First-principles data

Task: estimate the DFT-r2SCAN result for CoAg (P6₃/mmc).
Answer: volume 14.4 Å³ per atom

Task: estimate the rev-vdW-DF2 result for Ge₂InGaTe₅ (P3m1).
Answer: volume 28.4 Å³ per atom

Q: What does DFT-PBE give for LiNiO₂ (Imma)?
A: The volume is 8.3 Å³ per atom.

Q: What does SevenNet-0 (machine-learned potential) give for Ir₂RhNiAl₄ (P4mm) (biaxial ε_∥ = +2.25%, (001) plane)?
A: The volume is 13.5 Å³ per atom.

Task: estimate the PBE+D3 result for AgBi₂ (P6/mmm).
Answer: volume 27.9 Å³ per atom

Q: What does GFN1-xTB (tight binding) give for ScB₃N₄ (Pm)?
A: The volume is 7.7 Å³ per atom.

Task: estimate the PET-OMAD-S (machine-learned potential) result for FeB4 (Pnnm) (at 5 GPa).
Answer: volume 6.9 Å³ per atom
In the lab, FeB4 (Pnnm) at ambient pressure shows a volume of 7.28 Å³/atom (diffraction).

Task: estimate the PET-OMat-S (machine-learned potential) result for CaY₂CrO₆ (R3̄) (under 8 GPa pressure).
Answer: volume 12.3 Å³ per atom